Calculated properties

1. ReFeO₅ [Cmc2₁]: r²SCAN+U volume 17.1 Å^3/atom
2. Mn₃F₈ [C2]: r²SCAN+U maximum atomic magnetic moment μ_max 4.17 Bohr magnetons, magnetisation μ0M 0.95 T, energy of the lowest non-ferromagnetic order relative to the ferromagnetic state 11 meV per magnetic atom
3. MgS₂O₆ [R-3]: DFT (PBE) formation energy from the elements -1.61 eV per atom
4. PF₃ [Pnma]: r²SCAN+D4 density ρ 2.13 g/cm³, decomposition energy (negative if stable) 39 meV per atom
5. ThC6 [R-3m]: DFT (r2SCAN) formation energy from the elements -0.02 eV per atom
6. ZrZnLa₂O₆ [P2₁/c]: hybrid DFT (HSE06) calculated direct gap Eg^dir 5.55 eV
7. FeCuBaSe₃ [Ama2]: DFT (r2SCAN) calculated direct gap Eg^dir 0.63 eV
8. NiNaK₂F₆ [Fm-3m]: DFT (r2SCAN) formation energy from the elements -2.70 eV per atom
9. MoFeLiRb₃O₈ [P3m1]: r²SCAN+U maximum atomic magnetic moment μ_max 1.44 Bohr magnetons, magnetisation μ0M 0.00 T, energy of the lowest non-ferromagnetic order relative to the ferromagnetic state -1 meV per magnetic atom
10. SrLu4O7 [Cm]: hybrid DFT (HSE06) calculated band gap 4.57 eV
11. Zr₂Hf₃BSb₃ [P6₃/mcm]: r²SCAN+rVV10 density ρ 10.37 g/cm³, decomposition energy (negative if stable) 0 meV per atom, atomization energy per atom 5.99 eV per atom, D(EF) 0.29 per eV per atom
12. Mn₂SeS [R-3m]: r²SCAN+rVV10 maximum atomic magnetic moment μ_max 4.29 Bohr magnetons, magnetisation μ0M 0.00 T, energy of the lowest non-ferromagnetic order relative to the ferromagnetic state -116 meV per magnetic atom
13. Au₂RbPS₄ [I222]: r²SCAN+rVV10 magnetic moment per atom 0.00 μ_B/atom
14. Mn₅Ca₃N₈ [P-4]: DFT (r2SCAN) (remark: the magnetic order is undecided) magnetic moment per atom 0.44 μ_B/atom
15. Li₆OS₂ [Fm-3m]: DFT (PBE) formation energy from the elements -1.33 eV per atom
16. HfCdO₃ [R3c]: hybrid DFT (HSE06) volume 12.8 Å^3/atom
17. usovite-type Cr₂CuCaBa₂F₁₄: r²SCAN+U (remark: the magnetic order is undecided) magnetic moment per atom 0.25 μ_B/atom
18. V₂MnO₄ [Fd-3m]: DFT (PBE) formation energy from the elements -2.02 eV per atom
19. W₅Ta₃B₇ [Amm2]: DFT (r2SCAN) magnetic moment per atom 0.00 μ_B/atom
20. Lu2CI2 [P-4m2]: r²SCAN+rVV10 formation energy from the elements -0.81 eV per atom
21. SrVO3 [I4/mcm]: r²SCAN+U density ρ 5.39 g/cm³, decomposition energy (negative if stable) -3 meV per atom
22. K2P2S6 [Immm]: r²SCAN+rVV10 volume 25.2 Å^3/atom
23. Sn₃Zr₅Sb [P6₃/mcm]: DFT (r2SCAN) density ρ 7.69 g/cm³, atomization energy per atom 5.22 eV per atom, D(EF) 0.398 per eV per atom
24. Be₃CuEu₂Ge₄ [P-4m2]: DFT (PBE) maximum atomic magnetic moment μ_max 6.69 Bohr magnetons, magnetisation μ0M 0.95 T, unsigned degree of spin polarisation at EF 52 %, energy of the lowest non-ferromagnetic order relative to the ferromagnetic state 9 meV per magnetic atom
25. Al₂Gd [P6/mmm]: DFT (PBE) volume 21.5 Å^3/atom
26. RuLaCa₅Ba₂ [Cmcm]: DFT (r2SCAN) volume 42.4 Å^3/atom
27. Pt₂LiB₂ [I4/mmm]: DFT (r2SCAN) formation energy from the elements -0.40 eV per atom
28. AgKF₃ [I4/mcm], bands: r2scan: DFT (r2SCAN) frontier d bandwidth Wd 3.70 eV, largest hopping integral in the frontier d bands 0.509 eV, effective lattice dimensionality set by the strong intersite hopping amplitudes 3, spread in frontier d-orbital energies εd 1.57 eV
29. zinc-blende BP [F-43m]: hybrid DFT (HSE06) calculated direct gap Eg^dir 4.35 eV, density ρ 3.00 g/cm³, decomposition energy (negative if stable) -303 meV per atom [expt.: density 2.97 g/cm³ (sphalerite, theoretical (X-ray) density); BP (F-43m): smallest direct gap 4.25 eV (film, photo- and electroreflectance)]
30. EuIBr [P3m1]: r²SCAN+rVV10 (remark: the magnetic order is undecided) maximum atomic magnetic moment μ_max 6.90 Bohr magnetons, magnetisation μ0M 0.69 T, energy of the lowest non-ferromagnetic order relative to the ferromagnetic state 0.0 meV per magnetic atom
31. Ca4Cu3ThO12 [Im-3]: DFT (r2SCAN) density ρ 4.94 g/cm³, decomposition energy (negative if stable) 365 meV per atom, atomization energy per atom 4.86 eV per atom
32. FeNi₂LiO₄ [P2/c]: r²SCAN+U magnetic moment per atom 0.62 μ_B/atom